First-principles data

Formula  Space group  Case  Theory  Result  measured
ScPbIO₆  P312  -  hybrid DFT (HSE06)  computed direct gap Eg,dir 3.324 eV; directional harmonic mean hole mass ⟨1/mh*⟩⁻¹ 0.665 m0  -
ZnTiO₃ (zinc metatitanate)  Cmc2₁  -  hybrid DFT (HSE06)  computed direct gap Eg,dir 4.189 eV  ZnTiO3 (R-3): band gap 3.06 eV
ordered Hg₀.₄Zn₀.₆S₀.₈Se₀.₂(010)  Cm  5.9 Å thick  DFT-PBEsol  computed direct gap Eg,dir 1.569 eV  -
Ba₂PdPH(010)  P2₁/m  8.8 Å thick  hybrid DFT (HSE06)  computed direct gap Eg,dir 1.618 eV  -
LaSO(110)  Cmce  10.7 Å thick  HSE06@PBE  computed direct gap Eg,dir 3.000 eV  -
Li₂SrGeS₄(100)  I-42m  9.8 Å thick  hybrid DFT (HSE06)  computed direct gap Eg,dir 3.550 eV  bulk Li2SrGeS4 (I-42m): band gap 3.75 eV (powder, optical absorption edge)
AgAsS  Pnma  -  hybrid DFT (HSE06)  computed direct gap Eg,dir 0.707 eV  -
Ba₂GeO₂Te₂(010)  P2₁/m  12.8 Å thick  DFT-PBEsol  computed direct gap Eg,dir 1.355 eV  -
ordered Cd₀.₅Hg₀.₅Se₀.₅Te₀.₅(010)  Pmc2₁  7.7 Å thick  hybrid DFT (HSE06)  computed direct gap Eg,dir 1.539 eV  -
ordered Hg₀.₅Zn₀.₅Te  Pmn2₁  -  r²SCAN+rVV10  computed direct gap Eg,dir 0.499 eV  -
magnesium yttrium telluride MgY₂Te₄  C2/m  (010) surface, 8.5 Å thick  DFT (LDA)  computed direct gap Eg,dir 1.726 eV  -
InGa3AlP5  Cm  -  HSE12  computed direct gap Eg,dir 2.401 eV  -